DFT results

## TiAl3-type InPd3 (I4/mmm)
r2SCAN+rVV10 results
calculated bandgap: 0.00 eV

## Ir10CrTa (C2/m)
GGA-PBEsol results
lowest q = 0 optical phonon frequency ν_opt (minus sign if imaginary): 91.90 cm^-1

## Li2TlI3 (P-4m2), at 4 GPa
r²SCAN results
relative volume change: -14.80 %

## AlCu2Pt (P4/mmm)
PET-OMAD-S (machine-learned potential) results
Voigt–Reuss–Hill shear modulus: 69.20 GPa
Young's modulus (Voigt–Reuss–Hill average): 183.2 GPa
single-crystal elastic constant C11: 239.8 GPa
single-crystal elastic constant C12: 155.2 GPa
single-crystal elastic constant C13: 134.6 GPa
single-crystal elastic constant C33: 231.0 GPa

## CoPd3 (P4/mmm)
LDA results
magnetization M: 0.69 μB per atom
experiment: CoPd3 (alloy, Fm-3m): saturation moment per atom = 0.85 μB (magnetic induction)

## Na2AcYS4 (P2/m), at 3 GPa
PET-MAD-S 1.6 (machine-learned potential) results
average volume per atom: 23.3 Å³ per atom

## ordered ZrTe0.5Se0.5 (Imma)
LDA results
remark: doubtful: it includes the strain energy of another functional's geometry
enthalpy of mixing ΔH_mix from the P4/nmm end members ZrSe and ZrTe: 35.35 meV per atom

## Ti2TaHfN4 (I4/mmm)
N12 results
E_form: -1.47 eV per atom

## ordered Ga0.4Al0.6N (R3m), under 2 GPa
GGA-PBEsol results
average volume per atom: 10.7 Å³ per atom

## BiCsN (C2/m)
GGA-PBEsol results
DOS within ~0.2 eV of EF: 0.536 states/eV per atom
Voigt–Reuss–Hill shear modulus: 5.67 GPa
Young's modulus (Voigt–Reuss–Hill average): 14.43 GPa
Voigt-Reuss-Hill Poisson ratio ν_VRH: 0.271
polycrystalline P-wave velocity: 1.854 km/s
speed of sound (shear waves, polycrystal): 1.039 km/s

## CsCoS2 (Immm), -1.2% uniaxial strain along [001]
r²SCAN results
remark: without LO-TO splitting
top zone-centre optical mode: 395 cm^-1

## Na2HgS2 (I4/mmm)
LDA results
remark: doubtful
directionally averaged hole effective mass (harmonic mean): 0.835 m_0

## CsP3 (I4/mcm)
GGA-PBEsol results
remark: doubtful
average ε∞: 5.280
static refractive index n(0) averaged over directions: 2.298

## GeS2 (P3_121)
HSE results
remark: without LO-TO splitting
top zone-centre optical mode: 420 cm^-1

## anti-Ruddlesden-Popper Ca4Sb2O
LDA results
calculated bandgap: 0.77 eV

## rhombohedral perovskite AlPrO3
HSE12s results
maximum local spin moment: 1.925 Bohr magnetons